Computed values

| crystal | symmetry | functional | result | experiment |
|---|---|---|---|---|
| trigonal Rb4Hf2ZrSn2O12 | P-3m1 | G0W0 with spin-orbit coupling | theoretical energy gap 4.65 eV | - |
| tetragonal pentatungsten trisilicide (W5Si3) | P4/nmm | DFT (r2SCAN) | theoretical energy gap 0.00 eV | W5Si3 (I4/mcm): band gap 0 eV (a metal, no gap) |
| BaMg2ZnGa2Ge2O10F2 | C2 | hybrid DFT (HSE06) | theoretical energy gap 4.91 eV | - |
| trigonal Gd3O4 | P-3m1 | DFT (r2SCAN) | maximum on-site magnetic moment 6.87 μB; saturation magnetization 0.00 T; energy advantage of parallel spin alignment over the best alternative arrangement -14 meV per magnetic atom | - |
| trigonal Ba3Si6O12N2 | P-3 | r²SCAN0 | theoretical energy gap 7.46 eV | optical gap 5.25 eV (powder, Tauc plot with exponent 1/2, diffuse reflectance) |
| hexagonal Ti2TaO3 | P-62m | DFT (r2SCAN) | shear modulus G 109 GPa; Young's modulus 281 GPa | - |
| tetragonal YRu2Al2B | P4/mmm | DFT (r2SCAN) | shear modulus G 100 GPa; Young's modulus 247 GPa | - |
| orthorhombic barium copper tin selenide (BaCu2SnSe4) | Ama2 | hybrid DFT (HSE06) | theoretical smallest direct gap 1.57 eV; bandgap calculated with spin–orbit coupling (SOC) 1.50 eV | band gap 1.72 eV (powder), band gap 1.72 eV (orthorhombic) |
| Mg2Ti3O8 | P4332 | a learned potential, on slabs that it relaxed and DFT didn't | average surface energy of the equilibrium crystal shape from slabs relaxed with a machine-learned potential rather than DFT 1.08 J/m2; surface area share of the dominant form in the equilibrium morphology (slabs relaxed by ML potential, not DFT) 90 %; equilibrium crystal shape (ECS) flatness (slabs relaxed by ML potential, not DFT) 1; elongation of the Wulff construction from slabs optimized with a machine learning interatomic potential but not with DFT 1; sphericity Ψ of the Wulff construction from slabs optimized with a machine-learned interatomic potential and not with DFT 0.93 | - |
| triclinic HfGe8Si3Se24 (2-11) surface | P1 | r²SCAN+rVV10 | surface energy σ 0.53 J/m2 | - |
| trigonal lithium strontium orthosilicate (Li2SrSiO4) | P3121 | an estimate of Ce³⁺'s light (PBEsol ΔSCF and a learned potential's force constants) | estimated Ce³⁺ Stokes shift 0.24 eV; estimated bandwidth of each component of the Ce³⁺ emission doublet at 300 K 210 meV | - |
| tetragonal LiHg2InS4 | I-4 | r²SCAN+rVV10 | magnetic moment per atom 0.00 μB/atom | - |